When monoclinic ZnN₄H₈Br₂ (space group C2/m) (-1% (001) biaxial strain) is calculated with PBEsol, the hole conductivity effective mass (directional harmonic mean) is 1.739 mₑ, the ΔE vs. the undeformed cell is 0.502 meV per atom and the average in-plane normal stress (+ tensile, − compressive) is -0.565 GPa.
We ran r2SCAN on tetragonal Hf₂ZrSnS₈ (space group I4̄2m) and found that its hole conductivity effective mass (directional harmonic mean) is 0.656 mₑ.
When monoclinic Sc₅InN₆ (space group C2/m) is calculated with PBEsol, the hole conductivity effective mass (directional harmonic mean) is 0.529 mₑ.
We ran PBE on ScInGa2O6 (space group R3) (+1% biaxial strain in the (0001) plane) (remark: doubtful) and found that its hole conductivity effective mass (directional harmonic mean) is 2.232 mₑ.
We ran PBEsol on tetragonal Pb₂TiSnO₆ (space group I4mm) and found that its hole conductivity effective mass (directional harmonic mean) is 0.699 mₑ.
When SiO2 (space group Fddd) (+1.2% uniaxial strain along [001]) is calculated with PBEsol, the hole conductivity effective mass (directional harmonic mean) is 2.342 mₑ, the ΔE vs. the undeformed cell is 0.527 meV per atom and the uniaxial stress (tension positive) is 1.114 GPa.
When HgBr (space group I4/mmm) is calculated with LDA, the hole conductivity effective mass (directional harmonic mean) is 0.641 mₑ.
When lithiophilite (lithium manganese(II) phosphate) is calculated with PBEsol+U (remark: not the ground state), the hole conductivity effective mass (directional harmonic mean) is 2.304 mₑ and the maximum site-projected spin moment is 4.673 Bohr magnetons. As measured, it has an ordered moment of 4.29 μB (olivine, for Mn).
When rhombohedral In₆AlP₅As₂ (space group R3m) (+3% (0001) biaxial strain) is calculated with LAK, the hole conductivity effective mass (directional harmonic mean) is 0.231 mₑ.
When LuGa2AlS6 (space group R3) (+3% biaxial strain in the (0001) plane) is calculated with PBEsol, the hole conductivity effective mass (directional harmonic mean) is 0.617 mₑ and the average in-plane normal stress (+ tensile, − compressive) is 4.704 GPa.
When trigonal Ga₃P₂As (space group P3m1) (+3% shear, axes [112̄0] and [0001]) is calculated with PBEsol, the hole conductivity effective mass (directional harmonic mean) is 0.171 mₑ, the ΔE vs. the undeformed cell is 2.583 meV per atom and the shear stress σs is 1.322 GPa.
When orthorhombic Ba₃Ti₂SnO₉ (space group Cmmm) (at p = 5 GPa) is calculated with PBE (remark: doubtful), the hole conductivity effective mass (directional harmonic mean) is 1.205 mₑ.